Simulation summary

SevenNet-0 (machine-learned potential) predicts that MoTaN₂ [Imm2] has a lowest optical phonon at the zone centre (negative if imaginary) of 122.4 cm⁻¹.

PET-OMat-S (machine-learned potential) predicts that GaBP2 [P-4m2] (remark: doubtful: the cell and its end members may not have kept one structure) has an energy of mixing from BP and GaP in the F-43m structure of 227.3 meV/atom.

PBEsol predicts that K2PdF4 [P4/mmm] has a formation energy of -2.17 eV/atom.

PBEsol predicts that D022-Ga₃Ti [I4/mmm] (+1% biaxial (001) strain at constant perpendicular cell length) has a resistivity from phonons at 300 K (in the basal plane) of 12.70 μΩ cm, a resistivity from phonons at 300 K (along c) of 13.81 μΩ cm, an electron-phonon coupling constant λ of 0.225 and an electrons' mean free path at 300 K of 11.61 nm.

PBEsol+D3(BJ) predicts that Al₂InPAs₂ [P3m1] (at the lattice parameters of GaAl₂PAs₂) has a mean electron effective mass of 0.32 m_e.

PET-OMat-S (machine-learned potential) predicts that RuPdSi2 [P4/mmm] has a bulk modulus of 186 GPa.

Experiment gives Si3N4 (P63/m) a highest zone-centre phonon of 1047 cm⁻¹ (Raman). PBEsol gives willemite-II Si₃N₄ (remark: without LO-TO splitting) a highest zone-center phonon frequency of 921 cm-1.

PBEsol gives antifluorite Na2S [Fm-3m] (at 2 GPa) a lowest optical phonon at the zone centre (negative if imaginary) of 206.8 cm⁻¹, a mean lattice thermal conductivity at 300 K of 8.915 W/(m K) and a mean lattice thermal conductivity at 300 K with a single isotope of each element of 8.945 W/(m K).